LaTeVO6 (Cc, #9) was studied in r²SCAN, where its net magnetization equals 0.2 μ_B/atom.

SrCuMnAs2 (I-4m2, #119) was studied in r²SCAN, where its net magnetization equals 0.8 μ_B/atom.

Within PBE, AgCuMn2Sb2 (P-4m2, #115) is found to have a net magnetization of 0.0 μ_B/atom.

Within PW91, ZrCrN2 (P-3m1, #164) (remark: not the ground state) is found to have a net magnetization of 0.6 μ_B/atom.

TiCrB (P-62m, #189) (at the lattice parameters of TiCrP) was studied in rev-vdW-DF2, where its net magnetization equals 0.4 μ_B/atom.

BaMn2Nb2O9 (Cmc21, #36) was studied in PBE+U, where its net magnetization equals 0.6 μ_B/atom.

Co3Pt (Pm-3m) (at 20 GPa) was studied in PBEsol, where its net magnetization equals 1.3 μ_B/atom.

Within LDA, BaCrO3 (Pm-3m, #221) (at the lattice parameters of BaMoO3) is found to have a net magnetization of 0.4 μ_B/atom.

CoPtNi2Al4 (I4/mmm) was studied in r2SCAN+rVV10, where its net magnetization equals 0.2 μ_B/atom.

Within r²SCAN, MoCo (P-6m2, #187) (at the lattice parameters of MoRu) is found to have a net magnetization of 0.7 μ_B/atom.

Na6FeO4 (P63mc, #186) was studied in r²SCAN, where its net magnetization equals 0.0 μ_B/atom.

Co2Cu (I4/mmm) was studied in LDA, where its net magnetization equals 1.1 μ_B/atom.

Within PBE, V3C2F (P-4m2, #115) ((001) in-plane biaxial strain of +1.2%) is found to have a net magnetization of 0.3 μ_B/atom.

FeCoNi (P3m1, #156) was studied in r²SCAN, where its net magnetization equals 1.7 μ_B/atom. When Fe0.333Co0.333Ni0.333 (alloy, Fm-3m) is measured, the saturation moment per atom is 1.702 μB (5 K, SQUID magnetometry).

Na2Ti2Sb2O (I4/mmm) (+2.4% biaxial strain in the (001) plane) was studied in PBE, where its net magnetization equals 0.1 μ_B/atom.

MnB2 (manganese diboride) (P6/mmm, #191) was studied in BLYP (remark: not the ground state), where its net magnetization equals 0.6 μ_B/atom. In experiments on MnB2 (P6/mmm), the saturation moment per atom is 0.0633 μB (AlB2 type).

La2MnAlO6 (P4/mmm, #123) (at p = 12 GPa) was studied in PW91 (remark: doubtful), where its net magnetization equals 0.3 μ_B/atom.

CdV2P4O14 (P-1, #2) was studied in PBE+U, where its net magnetization equals 0.2 μ_B/atom.

Within PBEsol, Cr2CN (R-3m, #166) (FM spin arrangement) is found to have a net magnetization of 0.8 μ_B/atom.

Co3Pd2 (I4/mmm, #139) (FM spin arrangement) was studied in LDA, where its net magnetization equals 1.2 μ_B/atom.

La3FeAl2O9 (P4/mmm, #123) was studied in revPBE, where its net magnetization equals 0.2 μ_B/atom.

Within PBE, La3VIn4 (Cmcm, #63) is found to have a net magnetization of 0.5 μ_B/atom.

SrTi2B2O7 (R32, #155) was studied in SCAN, where its net magnetization equals 0.2 μ_B/atom.

Within PBE, PrTiO3 (R-3c) (+1% biaxial strain in the (0001) plane) is found to have a net magnetization of 0.5 μ_B/atom. Experimentally, unstrained PrTiO3 (phase not stated) has a saturation moment per atom of 0.1 μB (4.2 K, net moment of non-collinear magnetic structure, magnetization).

Ca2FeSbO6 (P21/m, #11) was studied in optB88-vdW (remark: not the ground state), where its net magnetization equals 0.5 μ_B/atom.

LiNi2InF8 (I422, #97) was studied in PBE+U, where its net magnetization equals 0.3 μ_B/atom.

hcp nickel (P63/mmc, #194) was studied in PBEsol, where its net magnetization equals 0.6 μ_B/atom. As measured, Ni (fcc, Fm-3m) has a saturation moment per atom of 0.6 μB.

Within SCAN, Mg2Co3Pt3C2 (P-4m2, #115) is found to have a net magnetization of 0.5 μ_B/atom.

MgVGeO5 (P-1, #2) was studied in r²SCAN, where its net magnetization equals 0.1 μ_B/atom.

Within PBEsol, K2WCuF6 (Fm-3m, #225) is found to have a net magnetization of 0.3 μ_B/atom.

Within r²SCAN, CoV2P2O10 (P21/c) is found to have a net magnetization of 0.3 μ_B/atom.

VOSe (Cmmm, #65) was studied in PBEsol, where its net magnetization equals 0.3 μ_B/atom.